Simulation summary

Ag$_3$AuIn$_8$ (Ibam) was studied in r²SCAN, where its average DOS within approximately ±0.4 eV of the Fermi level equals 0.346 states/eV per atom and its energy relative to the ordered P422 structure equals -1.303 meV atom⁻¹.

Ni$_4$Si$_4$Y$_3$ (Immm) was studied in DFT-LDA, where its average DOS within approximately ±0.4 eV of the Fermi level equals 0.618 states/eV per atom.

Au$_2$PbSn$_3$ (Pn$\bar{3}$m) was studied in GGA-PBEsol (remark: doubtful), where its average DOS within approximately ±0.4 eV of the Fermi level equals 0.564 states/eV per atom.

CoNi$_3$Si$_4$ (Pmc2$_1$) was studied in DFT-LDA, where its average DOS within approximately ±0.4 eV of the Fermi level equals 0.286 states/eV per atom.

Within GGA-PBEsol, AlGaNp (P6/mmm) ((0001)-plane biaxial strain: +2.4%) is found to have an average DOS within approximately ±0.4 eV of the Fermi level of 1.551 states/eV per atom, a spin polarisation of the electronic states near the Fermi level of 39.62 %, a maximum local spin moment of 3.285 Bohr magnetons and a mean in-plane stress σ$_∥$ (positive = tensile) of 3.990 GPa.

Within GGA-PBEsol, C$_2$N$_5$Ti$_6$Zr (Cm) is found to have an average DOS within approximately ±0.4 eV of the Fermi level of 0.341 states/eV per atom.

Within optB88-vdW, Pd$_2$S$_2$SeSn (C2/m) is found to have an average DOS within approximately ±0.4 eV of the Fermi level of 0.453 states/eV per atom.

LuNaTe$_2$ (P3m1) (ordered, space group P3m1, 38% unlike pairs) was studied in mTASK, where its average DOS within approximately ±0.4 eV of the Fermi level equals 0.190 states/eV per atom.

In experiments on unstrained Ga3Np (Pm-3m), the ordered moment is 1.5 μB (for Np, Mössbauer spectroscopy). Ga$_3$Np (P4/mmm) (uniaxial strain ε = +0.75% along [110]) was studied in optB86b-vdW (remark: not the ground state), where its average DOS within approximately ±0.4 eV of the Fermi level equals 1.661 states/eV per atom and its maximum local spin moment equals 3.473 Bohr magnetons.

Ag$_3$NbPdPt (P1) was studied in HSEsol, where its average DOS within approximately ±0.4 eV of the Fermi level equals 0.482 states/eV per atom.

Within SG4, NiPtRu6 (P4/nmm) is found to have an average DOS within approximately ±0.4 eV of the Fermi level of 1.156 states/eV per atom.

AsPd$_2$Te$_3$ (P$\bar{3}$m1) was studied in HISS, where its average DOS within approximately ±0.4 eV of the Fermi level equals 0.303 states/eV per atom.

HfSe$_6$Te$_2$Zr$_3$ (P3m1) was studied in rev-vdW-DF2, where its average DOS within approximately ±0.4 eV of the Fermi level equals 0.245 states/eV per atom.

Pt$_4$S$_6$Se$_4$V (P3m1) was studied in DFT-LDA, where its average DOS within approximately ±0.4 eV of the Fermi level equals 0.275 states/eV per atom, its spin polarisation of the electronic states near the Fermi level equals 54.20 % and its maximum local spin moment equals 1.386 Bohr magnetons.

Ti3C2Si (P63/mmc) (at 6 GPa) was studied in HSE, where its average DOS within approximately ±0.4 eV of the Fermi level equals 0.245 states/eV per atom.

Within GGA-PBEsol, Pd$_{11}$Sc$_9$ (I4/m) (P = 4 GPa) is found to have an average DOS within approximately ±0.4 eV of the Fermi level of 0.625 states/eV per atom.

Ag$_6$InMg$_5$ (Immm) was studied in HSE, where its average DOS within approximately ±0.4 eV of the Fermi level equals 0.234 states/eV per atom.

Al$_3$Ru$_5$ (Cmmm) was studied in mBEEF, where its average DOS within approximately ±0.4 eV of the Fermi level equals 0.591 states/eV per atom and its maximum local spin moment equals 1.429 Bohr magnetons.

Experiment gives FePt (P4/mmm) an ordered moment of 2.8 μB (for Fe, by neutron diffraction, on a bulk sample). L10 FePt (P4/mmm) ((001)-plane biaxial strain: -0.8%) was studied in r2SCAN+rVV10 (remark: not the ground state), where its average DOS within approximately ±0.4 eV of the Fermi level equals 0.869 states/eV per atom, its maximum local spin moment equals 3.313 Bohr magnetons, its strain energy per atom equals 1.715 meV atom⁻¹ and its mean in-plane stress σ$_∥$ (positive = tensile) equals -2.345 GPa.

Zr3ZnN2 (P63/mmc) was studied in r²SCAN, where its average DOS within approximately ±0.4 eV of the Fermi level equals 0.470 states/eV per atom.

Within OFR2, ordered NiZr$_{0.625}$Ti$_{0.375}$ (I4/mmm) is found to have an average DOS within approximately ±0.4 eV of the Fermi level of 1.118 states/eV per atom.

B$_6$Nb$_4$V (Cmmm) was studied in r²SCAN, where its average DOS within approximately ±0.4 eV of the Fermi level equals 0.316 states/eV per atom.

Within r²SCAN, NbTaTl$_2$Zn$_4$ (P4/mmm) (+1% biaxial strain parallel to (110), zero out-of-plane strain) is found to have an average DOS within approximately ±0.4 eV of the Fermi level of 0.271 states/eV per atom, a strain energy per atom of 2.773 meV atom⁻¹ and a mean in-plane stress σ$_∥$ (positive = tensile) of 2.733 GPa.

Within HSE, CuFe$_2$Ni$_2$Ru (C2) (parallel spins) is found to have an average DOS within approximately ±0.4 eV of the Fermi level of 0.392 states/eV per atom, a spin polarisation of the electronic states near the Fermi level of -30.21 % and a maximum local spin moment of 3.289 Bohr magnetons.

Al$_4$Co$_5$NiTi$_2$ (I4/mmm) (uniaxial strain ε = +1.5% along [001]) was studied in BLYP, where its average DOS within approximately ±0.4 eV of the Fermi level equals 0.693 states/eV per atom.

Within r²SCAN, AlGaLaSnZn (P4mm) is found to have an average DOS within approximately ±0.4 eV of the Fermi level of 0.443 states/eV per atom.

C$_2$Co$_5$Ga (Immm) ((001)-plane biaxial strain: +0.5%) was studied in HSE, where its average DOS within approximately ±0.4 eV of the Fermi level equals 0.246 states/eV per atom, its spin polarisation of the electronic states near the Fermi level equals -4.60 % and its maximum local spin moment equals 1.988 Bohr magnetons.

Ag$_2$CuSbSe$_4$ (Pmm2) was studied in MS-PBEl, where its average DOS within approximately ±0.4 eV of the Fermi level equals 0.538 states/eV per atom.

Within TM, As$_5$GaIn$_5$N (Cm) (P = 2 GPa) is found to have an average DOS within approximately ±0.4 eV of the Fermi level of 0.113 states/eV per atom.

Ba2Pd3P3 (Immm) was studied in GGA-PBEsol, where its average DOS within approximately ±0.4 eV of the Fermi level equals 0.383 states/eV per atom, its G$_H$ equals 43.45 GPa, its modulus of elasticity (Hill average) equals 113.2 GPa, its Poisson's ratio (Voigt–Reuss–Hill average) equals 0.303, its isotropic aggregate V$_P$ equals 4.641 km/s and its transverse elastic wave velocity in the polycrystal equals 2.468 km/s.

GePtSiZr$_2$ (I4/m) was studied in HSEsol, where its average DOS within approximately ±0.4 eV of the Fermi level equals 0.336 states/eV per atom.

Within r²SCAN, BiFe$_2$Pd$_9$ (I4/mmm) (ordered, space group I4/mmm, 56% unlike pairs) is found to have an average DOS within approximately ±0.4 eV of the Fermi level of 0.658 states/eV per atom, a spin polarisation of the electronic states near the Fermi level of -37.26 %, a maximum local spin moment of 3.650 Bohr magnetons and an energy relative to the ordered P4/mmm structure of 10.45 meV atom⁻¹.